{"compound": "ordered Cs0.5Rb1.5Se", "space_group": "P-4m2", "method": "r²SCAN+D3(BJ)", "remark": "doubtful: it includes the strain energy of another functional's geometry", "energy of formation [eV/atom]": -1.28}
{"compound": "strontium carbonate", "space_group": "C2/m", "method": "r²SCAN+D3(BJ)", "energy of formation [eV/atom]": -2.47, "lab value": "SrCO3 (Pnma): formation enthalpy -1218.4 kJ/mol (298 K)"}
{"compound": "In2Al2As3Sb", "space_group": "Amm2", "method": "HSE06", "remark": "doubtful: it includes the strain energy of another functional's geometry", "energy of formation [eV/atom]": -0.40}
{"compound": "YMg5Pd3Zn3", "space_group": "Imm2", "method": "vdW-DF-cx", "remark": "doubtful: it includes the strain energy of another functional's geometry", "energy of formation [eV/atom]": -0.42}
{"compound": "CaPtF", "space_group": "R-3m", "method": "BLYP", "remark": "doubtful: it includes the strain energy of another functional's geometry", "energy of formation [eV/atom]": -2.46}
{"compound": "AuCu", "space_group": "Pm-3m", "method": "optB88-vdW", "energy of formation [eV/atom]": -0.05, "lab value": "AuCu (phase not stated): formation enthalpy -4.46 kcal/mol, or -0.0967 eV/atom (298.15 K)"}
{"compound": "Ti6CdCu2", "space_group": "Fmmm", "method": "PBEsol", "energy of formation [eV/atom]": -0.07}
{"compound": "Ru2Mo", "space_group": "I4/mmm", "method": "PET-OMat-S (machine-learned potential)", "energy of formation [eV/atom]": 0.10}
{"compound": "Ni3Hf5", "space_group": "P4/mmm", "method": "PBEsol", "energy of formation [eV/atom]": -0.33}
{"compound": "SnGeSi4", "space_group": "P3m1", "method": "HSE06", "energy of formation [eV/atom]": 0.11}
{"compound": "GaHgSTe", "space_group": "P-3m1", "method": "rVV10", "energy of formation [eV/atom]": -0.28}
{"compound": "Cu7Al", "space_group": "Fm-3m", "method": "AM05", "energy of formation [eV/atom]": -0.09}
{"compound": "ZnAgLaAs2", "space_group": "P3m1", "method": "LDA", "energy of formation [eV/atom]": -0.68}
{"compound": "GaInB3N5", "space_group": "Cm", "method": "r2SCAN", "energy of formation [eV/atom]": -0.52}
{"compound": "InCsCl2", "space_group": "C2/c", "method": "LDA", "energy of formation [eV/atom]": -1.51}
{"compound": "Al4SnSiTe2", "space_group": "I-4", "method": "LDA", "energy of formation [eV/atom]": -0.10}
{"compound": "Al2Pt3Ca", "space_group": "P6/mmm", "method": "LDA", "energy of formation [eV/atom]": -1.06}
{"compound": "HgCu2SiSe4", "space_group": "I-42m", "method": "LDA", "energy of formation [eV/atom]": -0.29}
{"compound": "Zn2Be2MgTe5", "space_group": "R3m", "method": "r2SCAN", "energy of formation [eV/atom]": -0.57}
{"compound": "Ru3Nb5", "space_group": "P4/mmm", "method": "r²SCAN+SOC", "remark": "doubtful: it includes the strain energy of another functional's geometry", "energy of formation [eV/atom]": -0.21}
{"compound": "Ru2MoNb3", "space_group": "P4/mmm", "method": "LDA", "remark": "doubtful: it includes the strain energy of another functional's geometry", "energy of formation [eV/atom]": -0.18}
{"compound": "PtZn2Ga", "space_group": "P4/mmm", "method": "vdW-DF3-opt1", "energy of formation [eV/atom]": -0.32}
{"compound": "ordered W0.5Mo0.5Pt", "space_group": "P4/mmm", "method": "PET-OMAD-S (machine-learned potential)", "energy of formation [eV/atom]": -0.26}
{"compound": "barium silicofluoride", "space_group": "R-3m", "method": "r2SCAN", "energy of formation [eV/atom]": -3.84, "lab value": "formation enthalpy -2952 kJ/mol (standard-value table reproduced from Lange's Handbook)"}
{"compound": "In3BN4", "space_group": "P-43m", "method": "RPA@r²SCAN", "energy of formation [eV/atom]": -0.01}
{"compound": "Ni3RuLu2", "space_group": "R-3m", "method": "r²SCAN+rVV10", "energy of formation [eV/atom]": -0.43}
{"compound": "SrZnOTe", "space_group": "P63mc", "method": "LDA", "remark": "doubtful: it includes the strain energy of another functional's geometry", "energy of formation [eV/atom]": -1.75}
{"compound": "VLi2NaO4", "space_group": "I-42m", "method": "BLYP", "remark": "doubtful: it includes the strain energy of another functional's geometry", "energy of formation [eV/atom]": -2.48}
{"compound": "Y2Cl2I3Br", "space_group": "P1", "method": "rVV10", "energy of formation [eV/atom]": -2.09}
{"compound": "SrS2", "space_group": "Immm", "method": "r2SCAN", "energy of formation [eV/atom]": -1.58}
{"compound": "Na2RbBN2", "space_group": "I4/mmm", "method": "r2SCAN", "energy of formation [eV/atom]": -0.69}
{"compound": "scandium orthoaluminate", "space_group": "P2_1/m", "method": "r2SCAN", "energy of formation [eV/atom]": -3.60}